Simulation summary

HSE06 run on tetragonal potassium hexabromostannate finished: calculated E_gap = 2.59 eV
PBEsol run on orthorhombic Cd₆SeTe₅ (Cmmm) finished: volume = 26.3 A^3/atom
PBEsol run on TiSnS₄, two-dimensional (2D) nanosheet, uniaxially strained by -1.5% along a shortest lattice vector finished: work function φ = 6.30 eV
r2SCAN run on Ta3V (Cmmm), on the lattice of Ta3Nb finished: average DOS within approximately ±0.2 eV of the Fermi level = 1.458 states/eV per atom, average electron speed at the Fermi level = 3.835 10⁵ m/s
GW (G0W0 from PBE) run on trigonal Sc₂Ge₂Se₅ (P3̄m1) finished: calculated E_gap = 1.16 eV
PBEsol run on monoclinic TaSbO₅ (Pm) finished: enthalpy of formation = -1.93 eV/atom
LDA run on SnPbSTe (Pmn21) finished: calculated E_gap = 0.26 eV
PET-OMat-S (machine-learned potential) run on hexagonal Hf₃Ti₂Ge₃ (P6₃/mcm) finished: volume = 17.8 A^3/atom
HSE06@PBE run on monoclinic Zn₂GaAl₃O₈ (Cm), +1.5% isotropic strain within the (001) plane finished: calculated minimum direct band gap = 3.891 eV
PET-OMAD-S (machine-learned potential) run on tetragonal ordered Cd₀.₅Zn₀.₅O (P4̄m2), +3% shear deformation between [110] and [001] finished: strain energy = 1.503 meV atom⁻¹, shear stress = 1.141 GPa
SevenNet-0 (machine-learned potential) run on tetragonal CsKNO₈Cl (I4̄m2) finished: elastic constant C11 = 34.39 GPa, elastic constant C12 = 16.62 GPa, elastic constant C13 = 8.42 GPa, elastic constant C33 = 19.59 GPa, elastic constant C44 = -15.22 GPa
rev-vdW-DF2 run on orthorhombic Sn₂PI (Pmc2₁), -0.75% isotropic strain within the (100) plane finished: unit-cell edge length a = 4.108 Å, lattice parameter b = 5.036 Å, lattice constant c = 11.95 Å, crystallographic density Dx = 5.310 g/cm3, average distance from each atom to its closest neighbor = 2.733 Å, d_min(Sn–first shell) = 2.535 Å
SevenNet-l3i5 (machine-learned potential) run on tetragonal Sr₂MnFeO₆ (P4/mmm) finished: Voigt–Reuss–Hill shear modulus = 63.49 GPa, E_VRH = 159.7 GPa, elastic constant C11 = 173.1 GPa, elastic constant C12 = 64.93 GPa, elastic constant C13 = 84.18 GPa, elastic constant C33 = 176.5 GPa
SCAN run on Sn4S2SeTe, sheet (remark: doubtful: it relaxed to a cell whose proportions differ from the given one's by over 8%) finished: ionisation energy = 4.54 eV
optB88-vdW run on Nb2Re2Se7Te (Pm), +3% biaxial strain in the (001) plane finished: average DOS within approximately ±0.4 eV of the Fermi level = 0.600 states/eV per atom
PBEsol run on tetragonal CuSe (copper(II) selenide) (P4₂/mmc) finished: volume = 20.5 A^3/atom [experiment: CuSe (P63/mmc): volume = 19.31 Å³/atom (diffraction)]